## stranskiite (CuZn$_2$As$_2$O$_8$)
Boltzmann equation in r2SCAN+U results
remark: without scattering by spins
ratio of maximum to minimum directional lattice thermal conductivity at 300 K from the Boltzmann transport equation with r2SCAN+U: 2.07
r2SCAN+U BTE phonon thermal conductivity κ$_{ph}$ in the direction of poorest heat conduction at 300 K: 3.68 W m⁻¹ K⁻¹
directionally averaged κ$_L$ at 300 K (BTE, r2SCAN+U): 5.78 W m⁻¹ K⁻¹
r2SCAN+U direction-averaged lattice thermal conductivity κ$_L$ for 50 nm grains at 300 K: 3.4 W m⁻¹ K⁻¹

## ScZn12 in I4/mmm
DFT-r2SCAN results
net magnetic moment μ: 0.00 μB/atom

## Ni$_2$La$_2$Li$_3$ in No. 65
DFT-r2SCAN results
net magnetic moment μ: 0.00 μB/atom

## VZn$_2$BiO$_6$ in No. 62
DD-RSH-CAM with spin-orbit coupling results
calculated band gap: 5.13 eV
experimental value: VZn2BiO6 (P-1): band gap = 2.4 eV (powder, diffuse reflectance)

## NiAs-type SnIr
DFT-r2SCAN results
shear elastic modulus: 63 GPa
modulus of elasticity in tension: 169 GPa

## stannite-type GaZn$_2$CuSe$_4$
AMSET without the carriers' screening of phonons (r2SCAN's bands fitted to HSE06's, with spin-orbit coupling) results
Fröhlich scattering fraction for holes in the impurity-free crystal at 600 K: 96 %
p-type power factor anisotropy at 600 K (AMSET, best-axis peak over worst-axis value at the same doping): 1.0
doping-optimised p-type AMSET power factor along the most favourable axis at 600 K: 17.0 μW/(cm K²)
σ (p = 10¹⁹ cm⁻³, 600 K, AMSET): 25 S/cm
hole drift mobility μ computed using AMSET at a carrier density of 10¹⁹ cm⁻³ and 600 K: 16 cm²/Vs

## ordered AgIn$_{0.5}$Ga$_{0.5}$O$_2$ in No. 164
DFT-r2SCAN results
formation energy per atom: -1.28 eV/atom

## L21 AlZrPd$_2$
DFT-r2SCAN results
net magnetic moment μ: 0.00 μB/atom

## PbNa$_4$O$_4$ in No. 63, wavelength: 213, thickness: 1200, diameter: 40, bias: 3, gap: HSE06, bands: semilocal
a photodiode's simulation (drift-diffusion, with HSE06's gap and AMSET on r2SCAN's bands) results
photodiode f$_{3dB}$: 7.078 GHz
photodiode quantum efficiency (QE) at 213 nm: 100 %
bandwidth-efficiency product: 7.08 GHz
saturation photocurrent density: 422.7 A/cm²

## In$_5$ZnS$_8$ in No. 216
G₀W₀@r2SCAN results
quasiparticle band narrowing at the Fermi energy (G₀W₀ on top of r²SCAN): -8 %
occupied bandwidth from G₀W₀ on top of r²SCAN: 1.47 eV
quasiparticle residue Z$_F$ at the Fermi surface in G₀W₀ starting from r2SCAN: 0.683

## PrGaO3 in Pnma
DFT-HSE06 results
lattice thermal conductivity κ$_a$ at 300 K (Boltzmann transport, HSE06 hybrid functional): 5.04 W m⁻¹ K⁻¹
κ$_{ph}$,b (300 K, HSE06 BTE): 6.15 W m⁻¹ K⁻¹
lattice part of the thermal conductivity parallel to c at 300 K (Boltzmann transport theory, HSE06 hybrid DFT): 6.53 W m⁻¹ K⁻¹
κ-weighted median phonon MFP (HSE06, BTE, 300 K): 45.7 nm
HSE06-BTE average κ$_{lat}$ at 300 K with no isotope scattering: 5.94 W m⁻¹ K⁻¹
HSE06-BTE ratio of four-phonon to total scattering for heat-conducting modes at T = 300 K: 5.2 %

## AlZnSbTe in No. 31
r2SCANh results
clamped-ion dielectric permittivity ε(∞): 8.55
lowest Γ-point optical vibrational wavenumber: 53 cm⁻¹
ω$_{max}$(Γ) with LO–TO splitting: 341 cm⁻¹